Calculated properties

Q: What does r2SCAN+rVV10 give for AlLiNa2H6 in Fm-3m?
A: The mean atomic volume is 9.6 A^3/atom.

Task: estimate the HSE06 result for Ti2Nd2O5Se2 in I4/mmm.
Answer: mean atomic volume 16.4 A^3/atom

Task: estimate the r²SCAN result for allabogdanite (Fe2P) in Pnma.
Answer: mean atomic volume 11.1 A^3/atom
When Fe2P (P-62m) is measured, the volume is 10.77 Å³/atom (diffraction).

Q: What does r2SCAN+rVV10 give for LiSr2CoH6 in Fm-3m (no spin)?
A: The mean atomic volume is 10.4 A^3/atom.

Q: What does r²SCAN give for ZnScON in P3m1?
A: The mean atomic volume is 11.5 A^3/atom.

Q: What does r²SCAN give for C14 Laves phase Cd2Ca?
A: The mean atomic volume is 24.9 A^3/atom.

Q: What does r²SCAN give for K3Na5PbO6 in Pnma?
A: The mean atomic volume is 16.9 A^3/atom.

Task: estimate the r²SCAN result for B2O3 in Fdd2.
Answer: mean atomic volume 10.7 A^3/atom
In the lab, B2O3 (P3121) shows a volume of 9.05 Å³/atom (diffraction).

Task: estimate the r²SCAN result for MgBaPF in P4/nmm.
Answer: mean atomic volume 22.2 A^3/atom

Q: What does r²SCAN give for ScIn in P4/mmm?
A: The mean atomic volume is 22.3 A^3/atom.

Task: estimate the r2SCAN+D4 result for H2AsIO4 in P2/c.
Answer: mean atomic volume 15.8 A^3/atom

Q: What does r²SCAN give for Na5As2H in R3m?
A: The mean atomic volume is 22.2 A^3/atom.

Task: estimate the r²SCAN result for PdSbI in P2_13.
Answer: mean atomic volume 26.4 A^3/atom

Q: What does r²SCAN give for Mg4SrGe in Cmcm?
A: The mean atomic volume is 24.6 A^3/atom.

Task: estimate the r2SCAN+D4 result for montroydite (HgO).
Answer: mean atomic volume 16.4 A^3/atom
Experimentally, it has a volume of 16.07 Å³/atom (diffraction).

Task: estimate the r2SCAN+rVV10 result for Ti5Ba6GeO18 in Amm2.
Answer: mean atomic volume 12.7 A^3/atom